As4N6O (Pnnm); DFT (PBEsol); calculated minimum direct band gap: 2.327 eV
Mn3P (Cmcm), under uniaxial strain of -2.4% in the [010] direction; DFT (PBEsol); calculated energy gap: 0.00 eV [experiment: unstrained Mn3P (I-4): band gap 0 eV (a metal, no gap)]
Bi2SnHg (P4/mmm); PET-OMat-S (machine-learned potential); V/N: 30.4 Å³/atom
C4H8N3O4As (P1), external pressure of 1 GPa; rVV10 (remark: doubtful); electron effective mass m*: 4.28 m₀
CsCl-type GaRh; DFT (PBEsol); near-Fermi-level density of states (DOS, window half-width ≈ 0.2 eV): 0.422 states/eV per atom; average vF: 4.414 10⁵ m/s
AuCs2Sb (Cmcm); PBEsol+D3(BJ) (remark: doubtful: it relaxed to a cell whose proportions differ from the given one's by over 8%); frequency of the lowest Γ-point optical mode (negative values denote imaginary frequencies): 27.44 cm-1
VPbO3 (P4/mmm); DFT (PBEsol); V/N: 11.4 Å³/atom [experiment: VPbO3 (P4mm): volume 13.45 Å³/atom (90 K, diffraction)]
GaAlNa2Te4 (Pc), fixed Cu2AlGaTe4 cell; DFT (PBEsol); calculated energy gap: 0.81 eV